Calculated properties

* β-manganous sulfide in F-43m, cubic: r²SCAN+D4 (remark: in its own antiferromagnetic order) net spin moment 0.00 μ_B/atom
* LiN3 (lithium azide) in C2/m, monoclinic: RPBE formation energy from the elements 0.01 eV atom⁻¹ [expt.: formation enthalpy 10.8 kJ/mol (298 K)]
* spinel LiTi2O4 in Fd-3m: optB86b-vdW formation energy from the elements -3.04 eV atom⁻¹
* AlSb (aluminium antimonide) in F-43m, cubic: HSE06+D3 optical permittivity ε_opt 9.78 [expt.: electronic permittivity 10.24]
* orthorhombic osmium diboride in Pmmn, orthorhombic: revTPSS formation energy from the elements -0.22 eV atom⁻¹
* tetragonal silver gallium disulfide: PBE optical permittivity ε_opt 7.28 [expt.: electronic permittivity 5.7 (optical reflectivity)]
* B2 YMg in Pm-3m, cubic: BEEF-vdW compression modulus 43 GPa [expt.: bulk modulus 42 GPa (Voigt average from measured stiffnesses)]
* hexagonal WC in P-6m2: r²SCAN+rVV10 volume per atom 10.4 Å^3/atom [expt.: volume 10.38 Å³/atom (diffraction)]